Simulation summary

Within DFT-r2SCAN, TaIrSr₂O₆ (P2₁/c) is found to have an average volume per atom of 12.6 A^3/atom.
Within DFT-r2SCAN, CuTlIn2Ga (P4/nmm) (no spin) is found to have a crystallographic density D_x of 8.19 g/cm^3, a cohesive energy E_c of 2.73 eV atom⁻¹ and a density of states at the Fermi level of 0.354 per eV per atom.
GaLaSiO (P4/nmm) was studied in DFT-r2SCAN, where its crystallographic density D_x equals 5.42 g/cm^3, its cohesive energy E_c equals 5.29 eV atom⁻¹ and its density of states at the Fermi level equals 0.124 per eV per atom.
Within DFT-r2SCAN, Heusler GaMnCo₂ is found to have an E_f of -0.22 eV atom⁻¹. In experiments on GaMnCo2 (Fm-3m), the formation enthalpy is -120 kJ/mol (powder, 298 K, high-temperature direct synthesis calorimetry).
NaSbO₂ (sodium antimonite) (Cc) was studied in DFT-r2SCAN, where its crystallographic density D_x equals 4.06 g/cm^3 and its formation energy with respect to competing phases equals 136 meV per atom.
Within DFT-PBEsol, cubic perovskite BaNbO3 (Pm-3m) is found to have an E_f of -2.96 eV atom⁻¹.
MgLi₂SiTe₄ (I4̄2m) was studied in r2SCAN+rVV10, where its E_f equals -0.72 eV atom⁻¹.
Within r2SCAN+rVV10, Sn₂CrTlSe₆ (C2/m) is found to have a maximum on-site magnetic moment of 2.85 Bohr magnetons, a μ_0M of 0.00 T and an energetic preference for ferromagnetism over the lowest-lying alternative ordering of -36 meV per magnetic atom.
RhCa₂H₆ (Fm3̄m) was studied in DFT-r2SCAN, where its average volume per atom equals 10.3 A^3/atom.
BiLiCs₂Br₆ (P3̄m1) (temperature: 300, bands: hse06, carriers: holes, doping: 19) was studied in phonons at Γ and the response to a field (r2SCAN+rVV10), where its ε_static as supplied to AMSET equals 9.4 and its effective polar phonon energy equals 15 meV.
Bi₃NaS₂ (P3̄m1) was studied in DFT-r2SCAN, where its computed E_g equals 0.62 eV.
Tl₂TeO₃ (thallium tellurite) (P2₁/c) was studied in r2SCAN+rVV10, where its average volume per atom equals 19.5 A^3/atom. Experiment gives Tl2TeO3 (Pban) a volume of 20.07 Å³/atom (diffraction).